Computed values

AuAgTe4 [P2/c], neutral Ag-on-Au antisite, 24-atom cell, from the pure elements | r²SCAN+D4 (remark: doubtful: it includes the strain energy of another functional's geometry) | defect formation energy: 0.33 eV
Ca3Ga4Al2 [C2/m] | SevenNet-0 (machine-learned potential) | atomic volume: 22.4 A^3/atom
IST (In₃SbTe₂) [P-3m1, no. 164], (10-10) facet, film 14.9 angstroms in thickness | PBEsol | near-Fermi-level density of states (DOS, window half-width ≈ 0.2 eV): 0.369 states/eV per atom
ScPdAuAg [I-4m2, no. 119], V_Ag (q = 0) defect, 32-atom supercell, elemental reference states | r²SCAN+SOC (remark: doubtful: it includes the strain energy of another functional's geometry) | defect formation energy: 0.91 eV
In2AlPAs2 [P-3m1], neutral As vacancy, 24-atom cell, from the pure elements | SevenNet-l3i5 (machine-learned potential) | defect formation energy: 0.51 eV
La₆GeSe₅ [C2/m, no. 12] | HSE06 | calculated electronic band gap: 0.00 eV
Ga₂Al₃N₄P [I-4m2, no. 119] | r²SCAN | lattice parameter a: 3.293 Å | lattice parameter c: 22.53 Å
ZrFe₄Si₂(001) surface [P4₂/mnm, no. 136], film 3.7 angstroms in thickness | PBEsol | near-Fermi-level density of states (DOS, window half-width ≈ 0.2 eV): 1.179 states/eV per atom | spin polarization around the Fermi energy: -17.33 % | maximum atom-resolved spin moment: 2.082 Bohr magnetons
Sc₂ZrAl₅ [I4/mmm, no. 139] | SevenNet-0 (machine-learned potential) | bulk modulus K: 92 GPa
HfSnPtS₆ [P312, no. 149] | EV93 | ε∞ (isotropic average): 7.656 | orientationally averaged refractive index in the long-wavelength limit: 2.767
CaIn₂SnTe₄ [P2/m, no. 10], Mg_In defect (site 2 of 2), 1 out of 8 | r²SCAN | lattice parameter a: 7.705 Å | b-axis length: 4.421 Å | lattice parameter c: 7.786 Å | average bond length at the dopant site (6 nearest neighbors): 3.041 Å | relative change in volume per atom: -0.815 %
PdN₂O₆ [P2₁/c, no. 14], two-dimensional (2D) nanosheet, 2L | HISS | calculated lowest direct bandgap: 4.772 eV | reciprocal of the direction-averaged inverse hole effective mass: 2.526 m₀
CaAuZn₂, film, in (010) orientation,, around 10 Å in thickness, indices relative to the ordered structure's axes, outermost Ca exchanged for Li | PBEsol (remark: doubtful) | near-Fermi-level density of states (DOS, window half-width ≈ 0.2 eV): 0.382 states/eV per atom
K₂Cu₃Ge₅O₁₄ [P-1, no. 2], Ga_Ge defect (site 3 of 3), 1 out of 5 | HSE06 (remark: doubtful) | calculated width of the largest electronic gap close to EF: 1.653 eV
KCd₄As₃ [R-3m, no. 166], S_As defect (8-fold site), 1 out of 12 | HSE06 | near-Fermi-level density of states (DOS, window half-width ≈ 0.4 eV): 0.092 states/eV per atom
LaIrAl3 [I4mm], Zr substituting for La, 1 in 5 | PBEsol | near-Fermi-level density of states (DOS, window half-width ≈ 0.4 eV): 0.572 states/eV per atom
gamma′-trinickel aluminide, Pt_Ni defect, 1 out of 24 | HSE06 | near-Fermi-level density of states (DOS, window half-width ≈ 0.4 eV): 0.228 states/eV per atom | spin polarization around the Fermi energy: -1.15 % | total magnetization of the cell: 9.642 Bohr magnetons | maximum atom-resolved spin moment: 0.583 Bohr magnetons
1T-niobium disulfide [P-3m1, no. 164] | PBEsol+DMFT | calculated electronic band gap: 0.00 eV [experiment: NbS2 (P63/mmc): band gap 0 eV (a metal, no gap)]
Mg₄Au₃Cu [R-3m, no. 166], Pt_Au defect (14-fold site), 1 out of 12 | HSE06 | substitution energy: -0.81 eV
NaCdAs(010) surface [Pnma, no. 62], film 8.9 angstroms in thickness | HISS | calculated electronic band gap: 0.91 eV
beryllium diphosphide (BeP₂) [C2/c, no. 15], (001) facet, film 3.7 angstroms in thickness | PBEsol | calculated electronic band gap: 0.00 eV
LaGaSe₂ [Pmn2₁, no. 31], V_La (q = 0) defect, 32-atom supercell, elemental reference states | PBEsol | defect formation energy: 6.07 eV
Hf₃Si₂ [P4/mbm, no. 127], Rh_Si defect, 1 out of 12 | r²SCAN+SOC | near-Fermi-level density of states (DOS, window half-width ≈ 0.4 eV): 0.658 states/eV per atom
Y₄N₂Br₅Cl [Cm, no. 8] | SevenNet-l3i5+D3(BJ) (machine-learned potential) | transverse sound velocity vt of the polycrystalline aggregate: 1.844 km/s | elastic Debye temperature θD: 209.5 K
AuSn₅P₄(100) surface [I4/mmm, no. 139], film 7.8 angstroms in thickness | r²SCAN+SOC (remark: doubtful: it includes the strain energy of another functional's geometry) | surface energy σ: 0.50 J m⁻²
AgCu [R-3m, no. 166], Cd_Ag defect (site 3 of 3), 20% Cd doping | HSE06 | near-Fermi-level density of states (DOS, window half-width ≈ 0.4 eV): 0.230 states/eV per atom
MgIrSn [P4/nmm, no. 129] | HSE06 | atomic volume: 19.4 A^3/atom
Cs₄RhO₄ [I4/m, no. 87] | SCAN+rVV10 (remark: not the ground state) | net spin moment: 0.33 μ_B/atom
Ru₃Pt₄NiAl₄ [Cm, no. 8], Pb_Pt defect (next to 3 Al and 5 Ru), 1 out of 12 | r²SCAN | lattice parameter a: 6.785 Å | b-axis length: 3.949 Å | lattice parameter c: 15.44 Å | average bond length at the dopant site (8 nearest neighbors): 2.833 Å | relative change in volume per atom: 2.114 %
Y3FeAl3Sn2 [P-62m], (10-10) surface, 6.2 Å film | PET-OMat-S (machine-learned potential) | surface energy σ: 0.92 J m⁻²
LaRuSi2 [P21/m], (010) surface, 10.2 Å film | HISS+SOC | E_vac − EF: 3.67 eV
Sc6ZnIn [P4/mmm], neutral In vacancy, 32-atom cell, from the pure elements | HSE06 (remark: doubtful: it includes the strain energy of another functional's geometry) | defect formation energy: 4.06 eV